Formula	Space group	Method	Remark	Result	experimental value
AgBiP2S6	P-1	PBE+D3	-	lattice constant a 6.370 Å; lattice constant b 7.096 Å; lattice constant c 9.480 Å; cell angle α 91.85 degrees; cell angle β 91.67 degrees; cell angle γ 95.17 degrees	a = 6.383, b = 7.144, c = 9.537 Å (single crystal, 298 K, single-crystal X-ray diffraction, on the paper's own axes)
HoPO4 (holmium orthophosphate)	I41/amd	SCAN	-	lattice constant a 6.835 Å; lattice constant c 5.982 Å	a = 6.882, c = 6.025 Å (tetragonal)
Magnéli phase V5O9	P-1	SCAN	-	lattice constant a 5.483 Å; lattice constant b 6.950 Å; lattice constant c 8.365 Å; cell angle α 69.87 degrees; cell angle β 74.90 degrees; cell angle γ 71.02 degrees	a = 5.47 Å (four-circle X-ray diffraction, on the paper's own axes)
Heusler Pd2ZrAl	Fm-3m	OFR2	-	lattice constant a 6.396 Å	a = 6.394 Å (polycrystal, powder X-ray diffraction)
L12 PdAu3	Pm-3m	revPBE	-	lattice constant a 4.129 Å	-
Cs2ZnSn3Se8	P212121	BLYP	it relaxed far from the starting structure	lattice constant a 8.107 Å; lattice constant b 14.877 Å; lattice constant c 19.608 Å	a = 7.815, b = 12.653, c = 18.375 Å (293 K, diffraction, on the paper's own axes)
Ba4Ru3O10	Cmce	SCAN	-	lattice constant a 5.772 Å; lattice constant b 13.254 Å; lattice constant c 13.076 Å	a = 5.774 Å (single crystal, 300 K, single-crystal X-ray diffraction, on the paper's own axes)
1T-nickel ditelluride	-	BEEF-vdW	-	lattice constant a 3.916 Å; lattice constant c 5.468 Å	a = 3.869, c = 5.308 Å (melonite, cadmium iodide type)
InSb2S4Cl	C2/m	LAK	-	lattice constant a 20.515 Å; lattice constant b 3.919 Å; lattice constant c 11.859 Å; cell angle β 117.86 degrees	a = 19.877, b = 3.852, c = 11.484 Å (293 K, X-ray diffraction, on the paper's own axes)
double perovskite barium gadolinium niobate	I4/m	HSEsol	-	lattice constant a 5.927 Å; lattice constant c 8.481 Å	a = 5.996, c = 8.515 Å (powder, 295 K, combined synchrotron X-ray and neutron Rietveld refinement)
Th3Si2	P4/mbm	vdW-DF2	-	lattice constant a 8.066 Å; lattice constant c 4.265 Å	a = 7.835, c = 4.154 Å (diffraction)
Fe2P-type dinickel phosphide	-	r2SCAN0	-	lattice constant a 5.774 Å; lattice constant c 3.340 Å	a = 5.864 Å (Fe2P type, annealed at 850 C, XRD)
α-magnesium antimonide	-	LAK	-	lattice constant a 4.611 Å; lattice constant c 7.305 Å	a = 4.58, c = 7.24 Å (La2O3 type)
dimorphite (As4S3)	Pnma	r2SCAN meta-GGA	-	lattice constant a 9.403 Å; lattice constant b 8.267 Å; lattice constant c 10.547 Å	a = 11.21, b = 9.9, c = 6.58 Å (diffraction, on the paper's own axes)
monoclinic Sr2CaWO6	-	HSEsol	-	lattice constant a 5.701 Å; lattice constant b 5.829 Å; lattice constant c 9.927 Å; cell angle β 125.20 degrees	a = 5.77, b = 5.854 Å (powder X-ray diffraction, on the paper's own axes)
La3S4	I-43d	r2SCAN+rVV10	-	lattice constant a 8.719 Å	a = 8.73 Å